[r²SCAN] C8H6N2S6 (space group P21/c): electron effective mass = 1.03 electron masses
[MS-B86bl] Ge5SnSe4Te2 (space group Pmm2, No. 25) (remark: doubtful: it includes the strain energy of another functional's geometry): formation energy = 0.0 eV per atom
[GLLB-SC] Rb2InGaAs2O (space group Cm, No. 8), P = 2 GPa: electron effective mass = 0.31 electron masses
[MACE-MPA-0+D3(BJ) (machine-learned potential)] orthorhombic HgO: volume = 17 Å³ per atom; vs expt.: volume = 16.07 Å³/atom (diffraction)
[HSE06] K2PdS2 (space group Immm, No. 71): calculated band gap = 2.3 eV
[MS0] VO2 (space group C2/m, No. 12): density of states within about 0.2 eV of the Fermi level = 0.238 states/eV per atom, spin polarisation near the Fermi level = 100 %, largest spin moment on one atom = 1.386 μB
[PET-MAD-S 1.6 (machine-learned potential)] Ba2Sr2Zn (space group I4/mmm, No. 139): lowest optical phonon at the zone centre (negative if imaginary) = 36.84 cm⁻¹
[r²SCAN] Zr4TaC4 (space group I4/m, No. 87): density of states within about 0.2 eV of the Fermi level = 0.464 states/eV per atom